Computed values

K2TaNbO6 (P4/mmm, no. 123) by r2SCAN+SOC → calculated direct band gap 2.398 eV
TaWAl6 (P-6m2, no. 187) by PET-OMat-S (machine-learned potential) → ΔHf -0.07 eV per atom
BaPbTi2O6 (Amm2, no. 38) by PBE (remark: doubtful: it includes the strain energy of another functional's geometry) → ΔHf -2.66 eV per atom
Ti2N2O (Cmc21, no. 36), -3% axial strain in the [001] direction by PBE (remark: doubtful) → harmonic mean of the directional hole effective masses 2.021 mₑ
WV3O8 (Cmmm, no. 65) by PBEsol → average volume per atom 10.1 Å3/atom
matlockite PbFCl by SevenNet-l3i5 (machine-learned potential) → average volume per atom 21.1 Å3/atom; vs experiment: volume 20.31 Å³/atom (diffraction)
MgBr2, 2D sheet by LDA → VBM depth below vacuum 7.32 eV
K4AgInH8 (Cmmm, no. 65) by PET-OMAD-S (machine-learned potential) (remark: without LO-TO splitting) → maximum zone-center phonon frequency (no LO-TO splitting) 1582 1/cm
TiCr3Al2C2 (P3m1, no. 156), +2% axial strain in the [11-20] direction by MACE-MPA-0 (machine-learned potential) → total energy per atom referenced to zero strain 3.641 meV atom⁻¹, tension-positive uniaxial stress 4.922 GPa
FeCoCu (P3m1, no. 156) by EAM (force field) → average volume per atom 11.6 Å3/atom
B1 LaAs, +1% axial strain in the [111] direction by PBEsol → lowest zone-centre optic mode frequency (negative when imaginary) 127.6 1/cm
ordered Ge0.75Si0.25 (P-4m2, no. 115), +1.5% [100] uniaxial strain, lateral dimensions fixed by Tersoff (force field) → lowest zone-centre optic mode frequency (negative when imaginary) 167.1 1/cm